Simulation summary

We ran PET-OMat-S (machine-learned potential) on a neutral hafnium vacancy in hafnium tantalum selenide (HfTaSe4) [P-3m1] (24-atom host supercell, chemical potentials taken from the elemental phases) (remark: doubtful: it includes the strain energy of another functional's geometry) and found that its formation energy is 6.10 eV.
Experimentally, undoped Bi2Te3 (rhombohedral tetradymite, R-3m) has a band gap of 0.13 eV (earlier experiments). When a lead atom occupying a bismuth lattice site in bismuth telluride (Bi2Te3) [R-3m] (with 12.5% lead) is calculated with PBE+D3(BJ), the computed widest gap near the Fermi level is 0.302 eV and the computed gap between filled and empty levels is 0.000 eV.
We ran LDA on the (11-20) facet of ordered GaP0.5Sb0.5 [P3m1] (8.1-Å-thick slab) (remark: doubtful: it includes the strain energy of another functional's geometry) and found that its surface energy is 0.56 J/m2.
When a sheet of HfZrS4 [C2/m] (1 layer) is calculated with PBE+D3(BJ), the ionization potential is 6.37 eV.
When the (001) surface of eta-AuSn4 [Ccce] (12.9 Å film) is calculated with PBE (remark: doubtful: it includes the strain energy of another functional's geometry), the surface energy is 0.44 J/m2.
We ran MACE-MPA-0 (machine-learned potential) on the (0 1 0) facet of indium iodide (InI) [Cmcm] (12.5-Å-thick slab) and found that its surface energy is 0.03 J/m2.
We ran PBEsol on a neutral Te vacancy in SnCdSeTe [R3m] (28-atom cell) and found that its density of states within about 0.4 eV of the Fermi level is 0.208 states/eV per atom.
We ran PBEsol on the (10-10) surface of NbCrGe [P-62m] (5.8 Å film) (remark: doubtful) and found that its surface energy is 2.77 J/m2.
When Ba2Sr3Ta2Nb2O15 [P3m1] is calculated with PBEsol, the density is 6.777 g/cm³, the mean distance to the nearest neighbour is 2.063 Å, the lattice constant a is 5.694 Å, the lattice constant c is 11.57 Å, the mean distance from Ba to its 12 nearest neighbours is 2.857 Å and the mean distance from Sr to its 12 nearest neighbours is 2.855 Å.
We ran MS2 on an indium atom occupying a barium lattice site (site 2 of 2) in barium zirconium hafnium oxide (Ba3Zr2HfO9) [P-3m1] (site fraction 1/6) (remark: doubtful) and found that its net spin moment of the cell is 0.125 μB and its largest spin moment on one atom is 0.057 μB.
When ordered Na0.5Li0.5CuO2 [P-1] is calculated with SevenNet-l3i5 (machine-learned potential), the formation energy is -1.03 eV/atom.
When Bi substituting for Ta in a sheet of TaSnS4 (1 in 6) is calculated with r2SCAN, the work function is 5.60 eV.